Calculated properties

We ran GGA-PBEsol on Al5 As4 Ga1 Sb2 [P1, No. 1] and found that its cell parameter a is 4.130 Å, its length of lattice vector b is 7.156 Å and its lattice parameter c is 10.91 Å. We ran GGA-PBEsol on the Mg_{Bi} defect in rhombohedral BiFeO₃ (sublattice concentration 1/6) and found that its cell parameter a is 5.452 Å, its lattice parameter c is 13.53 Å, its average bond length at the dopant site (6 nearest neighbors) is 2.181 Å and its change in average atomic volume is -4.122 %. When ZrTa2C3 [P-3m1] is calculated with GGA-PBEsol, the cell parameter a is 3.188 Å and the lattice parameter c is 7.823 Å. When a free-standing 2D crystal of Mo1 Se1 Te1 is calculated with GGA-PBE, the cell parameter a is 3.440 Å and the vertical distance between the top and bottom atoms is 3.487 Å. When the Zr_{Ta} defect in Ta1 W1 [Cmmm, No. 65] (sublattice concentration 1/16) is calculated with r²SCAN, the cell parameter a is 3.229 Å, the length of lattice vector b is 4.641 Å, the lattice parameter c is 4.523 Å, the average bond length at the dopant site (8 nearest neighbors) is 2.831 Å and the change in average atomic volume is 0.567 %. When As2 Ga3 Sb1 [Imm2, No. 44] is calculated with GGA-PBE, the cell parameter a is 4.189 Å, the length of lattice vector b is 12.55 Å, the lattice parameter c is 5.909 Å, the density is 5.139 g/cc, the average nearest-neighbor distance is 2.527 Å and the shortest interatomic distance is 2.503 Å. We ran GGA-PBE on Al1 Ga3 N4 [Cmmm, No. 65] and found that its cell parameter a is 5.975 Å, its length of lattice vector b is 8.452 Å and its lattice parameter c is 2.987 Å. When N2 Si1 Zn1 [R3m, No. 160] is calculated with GGA-PBEsol, the cell parameter a is 3.061 Å and the lattice parameter c is 15.47 Å. We ran GGA-PBEsol on N substituting for C (next to 4 Si) in HfSiC2 [P3m1] (6.25% N) and found that its cell parameter a is 3.290 Å, its lattice parameter c is 10.99 Å, its average bond length at the dopant site (4 nearest neighbors) is 1.999 Å and its change in average atomic volume is -0.550 %. When the Sr_{La} defect in La1 Nb1 O4 [I4₁/a, No. 88] (sublattice concentration 1/4) is calculated with GGA-PBE, the cell parameter a is 5.455 Å, the lattice parameter c is 11.77 Å, the average bond length at the dopant site (8 nearest neighbors) is 2.594 Å and the change in average atomic volume is 0.908 %. We ran GGA-PBEsol on HfZrTi4N6 [C2/m] and found that its cell parameter a is 9.672 Å, its length of lattice vector b is 4.338 Å, its lattice parameter c is 6.114 Å, its density is 7.441 g/cc, its average nearest-neighbor distance is 2.120 Å and its conventional unit-cell parameter β is 108.5 deg. When Cl substituting for Br in a sheet of Y2C2IBr (1 in 4) is calculated with GGA-PBE, the cell parameter a is 3.842 Å, the length of lattice vector b is 7.155 Å, the vertical distance between the top and bottom atoms is 6.816 Å, the average bond length at the dopant site (3 nearest neighbors) is 2.830 Å and the per-atom area change ΔA/A0 is -0.550 %. When GaBi [P4/nmm] is calculated with GGA-PBE, the cell parameter a is 4.657 Å, the lattice parameter c is 5.084 Å, the density is 8.393 g/cc, the average nearest-neighbor distance is 2.984 Å and the shortest interatomic distance is 2.984 Å. We ran r²SCAN on Al6 Ti1 W1 [C2/m, No. 12] and found that its cell parameter a is 9.206 Å, its length of lattice vector b is 3.778 Å and its lattice parameter c is 7.625 Å. We ran GGA-PBE on Cd2 S2 Se1 Zn1 [P3m1, No. 156] and found that its cell parameter a is 4.131 Å and its lattice parameter c is 10.25 Å. When tetragonal YOCl [P4/nmm] is calculated with GGA-PBE, the cell parameter a is 3.909 Å and the lattice parameter c is 6.757 Å. Measurements on it find a = 3.895, c = 6.584 Å (powder X-ray diffraction). We ran GGA-PBEsol on hcp Re [P63/mmc] and found that its cell parameter a is 2.750 Å, its lattice parameter c is 4.441 Å, its density is 21.26 g/cc, its average nearest-neighbor distance is 2.730 Å and its shortest interatomic distance is 2.730 Å. When it is measured, a = 2.761, c = 4.458 Å (hcp, 293 K) and the density is 21 g/cm³ (hcp, 293 K). We ran GGA-PBEsol on Cd1 Pb2 Sn3 Te6 [P4/mmm, No. 123] and found that its cell parameter a is 4.463 Å and its lattice parameter c is 18.83 Å. We ran GGA-PBE on H1 Mo1 N1 Ti1 [R3m, No. 160] and found that its cell parameter a is 2.956 Å, its lattice parameter c is 14.87 Å, its density is 7.033 g/cc, its average nearest-neighbor distance is 2.092 Å and its shortest interatomic distance is 2.073 Å. When Sn substituting for Tl in Tl [P63/mmc] (1 in 36) is calculated with GGA-PBEsol, the cell parameter a is 3.478 Å, the lattice parameter c is 5.469 Å, the average bond length at the dopant site (12 nearest neighbors) is 3.412 Å and the change in average atomic volume is -0.296 %. When Ga1 In1 P1 Sb1 [R3m, No. 160] is calculated with GGA-PBEsol, the cell parameter a is 4.239 Å, the lattice parameter c is 20.74 Å, the density is 5.206 g/cc, the average nearest-neighbor distance is 2.476 Å and the shortest interatomic distance is 2.354 Å. When Ge1 O4 Si1 [F222, No. 22] is calculated with GGA-PBE, the cell parameter a is 4.927 Å, the length of lattice vector b is 9.813 Å, the lattice parameter c is 15.24 Å, the density is 2.970 g/cc, the average nearest-neighbor distance is 1.665 Å and the mean nearest-neighbour (NN) distance of germanium for a coordination number of 4 is 1.752 Å. When the B_{Si} defect in C3 Ge1 Si4 [P4̄3m, No. 215] (sublattice concentration 1/32) is calculated with r²SCAN, the cell parameter a is 4.643 Å, the average bond length at the dopant site (4 nearest neighbors) is 1.871 Å and the change in average atomic volume is -1.122 %. When Bi1 Sb1 Se2 Te1 [R3m, No. 160] is calculated with r2SCAN+D3(BJ), the cell parameter a is 4.171 Å, the lattice parameter c is 29.70 Å, the density is 6.859 g/cc, the average nearest-neighbor distance is 2.938 Å and the average layer-to-layer distance is 9.901 Å. In experiments on it, a = 4.16, c = 29.41 Å (powder XRD of crushed crystals). When Te substituting for Sb in zinc-blende InSb [F-43m] (1 in 16) is calculated with GGA-PBE, the cell parameter a is 6.662 Å, the average bond length at the dopant site (4 nearest neighbors) is 2.993 Å and the change in average atomic volume is 0.975 %. We ran rVV10 on Bi1 O6 Pb1 Ti2 [R3, No. 146] and found that its cell parameter a is 5.217 Å, its lattice parameter c is 19.30 Å, its density is 6.659 g/cc, its average nearest-neighbor distance is 2.023 Å and its average layer-to-layer distance is 6.432 Å. When Nb substituting for Mo in MoSiC2 [P63mc] (25% Nb) is calculated with DFT-LDA, the cell parameter a is 3.091 Å, the lattice parameter c is 11.01 Å, the average bond length at the dopant site (4 nearest neighbors) is 2.048 Å and the change in average atomic volume is 1.309 %. We ran DFT-LDA on the Co_{Sc} defect in Li5 N2 Sc1 Te1 [P4/mmm, No. 123] (sublattice concentration 1/4) and found that its cell parameter a is 4.090 Å, its lattice parameter c is 7.819 Å, its average bond length at the dopant site (2 nearest neighbors) is 1.861 Å and its change in average atomic volume is -1.340 %. We ran r²SCAN on R8 Ge [R-3] and found that its cell parameter a is 9.888 Å and its lattice parameter c is 5.913 Å. When Ge1 Sb2 Sn1 Te5 [Cm, No. 8] is calculated with GGA-PBE, the cell parameter a is 13.90 Å, the length of lattice vector b is 6.212 Å, the lattice parameter c is 9.809 Å, the density is 5.913 g/cc, the average nearest-neighbor distance is 2.904 Å and the conventional unit-cell parameter β is 134.6 deg. When Ge1 Sb2 Sn1 Te5 (trigonal, P-3m1) is measured, the density is 6.46 g/cm³ (X-ray density). When the Sc_{Y} defect (18-fold site) in B1 Ni4 Y1 [P6/mmm, No. 191] (dopant: Sc, 16.7%) is calculated with GGA-PBEsol, the cell parameter a is 4.892 Å, the lattice parameter c is 6.863 Å, the average bond length at the dopant site (18 nearest neighbors) is 2.809 Å and the change in average atomic volume is -1.017 %. We ran PBE+D3(BJ) on In1 Sb1 Se3 [R3m, No. 160] and found that its cell parameter a is 4.006 Å, its lattice parameter c is 27.59 Å, its density is 6.152 g/cc, its average nearest-neighbor distance is 2.764 Å and its average layer-to-layer distance is 9.197 Å. Measurements on In1 Sb1 Se3 (α, orthorhombic) find a density of 6.07 g/cm³.